Computed values

crystal  symmetry  functional  result  experiment
lithium magnesium phosphate  Cmcm  r²SCAN  shear modulus μ 75 GPa; Young's modulus 185 GPa  -
zirconium nitride fluoride  P2₁/c  r²SCAN  shear modulus μ 66 GPa; Young's modulus 173 GPa  -
MgAl2O4 spinel  Fd-3m  r²SCAN  shear modulus μ 107 GPa; Young's modulus 272 GPa  shear modulus = 108 GPa (spinel, single crystal, 298 K, Hill average from single-crystal elastic constants), Young's modulus = 275 GPa (spinel)
Ni₂HfGa  Fm3̄m  r²SCAN  shear modulus μ 39 GPa; Young's modulus 108 GPa  -
MgMoO₃  P1̄  r²SCAN  shear modulus μ 88 GPa; Young's modulus 226 GPa  -
IrPS  P2₁3  r²SCAN  shear modulus μ 139 GPa; Young's modulus 341 GPa  -
W strained −1% glide, +1% normal  -  PBE in a virtual crystal  G 158 GPa; tetragonal shear modulus C′ 166 GPa; Peierls stress 1.34 GPa  -
LuSc₃N₄  R3̄m  r²SCAN  shear modulus μ 163 GPa; Young's modulus 386 GPa  -
SrPd  Pm-3m  r2SCAN+rVV10  shear modulus μ 21.4 GPa; Young's modulus 56.3 GPa  -
Mg₃Co₂O₆  C2/m  r²SCAN  shear modulus μ 129 GPa; Young's modulus 312 GPa  -
LiSi2N3  Cmc21  r²SCAN  shear modulus μ 132 GPa; Young's modulus 314 GPa  -
boron subphosphide  R3̄m  r2SCAN+rVV10  shear modulus μ 203 GPa; Young's modulus 460 GPa  shear modulus = 205 GPa (polycrystal, derived from nanoindentation modulus and X-ray bulk modulus), Young's modulus = 454 GPa (polycrystal, nanoindentation)
Nd₃YTi₄O₁₄  R3̄m  r²SCAN  shear modulus μ 105 GPa; Young's modulus 267 GPa  -
CuCoO₂ delafossite  -  r²SCAN  shear modulus μ 78 GPa; Young's modulus 207 GPa  -
alpha-tungsten carbide  -  r²SCAN  shear modulus μ 297 GPa; Young's modulus 715 GPa  shear modulus = 282 GPa (hexagonal), Young's modulus = 696 GPa (simple hexagonal)
Zr₁₂P₁₃Se₁₁  Pmm2  r²SCAN  shear modulus μ 31 GPa; Young's modulus 75 GPa  -
BeCo₂O₄  P6₃mc  r²SCAN  shear modulus μ 148 GPa; Young's modulus 371 GPa  -
Ni₂Ga₂Ge  P3̄m1  r²SCAN  shear modulus μ 60 GPa; Young's modulus 157 GPa  -
double perovskite barium yttrium tantalate  Fm3̄m  r²SCAN  shear modulus μ 88 GPa; Young's modulus 220 GPa  -
ZrAlSi  I4₁/amd  r²SCAN  shear modulus μ 77 GPa; Young's modulus 189 GPa  -
sodium yttrium bromide  C2/m  r2SCAN+rVV10  shear modulus μ 9.5 GPa; Young's modulus 23.6 GPa  -
thorium nitride fluoride  Pnma  r²SCAN  shear modulus μ 43 GPa; Young's modulus 115 GPa  -
hexagonal zinc sulfide  -  r²SCAN  shear modulus μ 35 GPa; Young's modulus 92 GPa  shear modulus = 33.3 GPa (single crystal), Young's modulus = 87.3 GPa (single crystal)
La₃CuGaS₇  P6₃  r²SCAN  shear modulus μ 29 GPa; Young's modulus 75 GPa  -
Ga5Al(BO3)6  P-3  r²SCAN  shear modulus μ 122 GPa; Young's modulus 309 GPa  -
AcB2P2O2N5  Pmn21  r²SCAN  shear modulus μ 126 GPa; Young's modulus 299 GPa  -
cubic double perovskite BYNO  -  r²SCAN  shear modulus μ 85 GPa; Young's modulus 214 GPa  Young's modulus = 217 GPa (nanoindentation)
layered alpha-lithium aluminate  -  r²SCAN  shear modulus μ 115 GPa; Young's modulus 278 GPa  -
RhOF  Pmn2₁  r²SCAN  shear modulus μ 61 GPa; Young's modulus 162 GPa  -
trigonal yttrium oxysulfide  -  r²SCAN  shear modulus μ 70.6 GPa; Young's modulus 179 GPa  -
ZrGaSn  Cmmm  r²SCAN  shear modulus μ 46 GPa; Young's modulus 119 GPa  -
Ca2GaPaO6  P21/c  r²SCAN  shear modulus μ 64 GPa; Young's modulus 168 GPa  -